Compound	Symmetry	experimental value	Functional	Result
zinc-blende mercury sulfide	-	HgS (F-43m): optical gap = 0.54 eV (film, absorption edge from transmission and reflection)	r²SCAN+rVV10	calculated energy gap 0.0 eV
FeSi-type RuSi	P213	-	the RPA on the bulk modulus (on r²SCAN's orbitals)	random phase approximation (RPA) bulk modulus B 216 GPa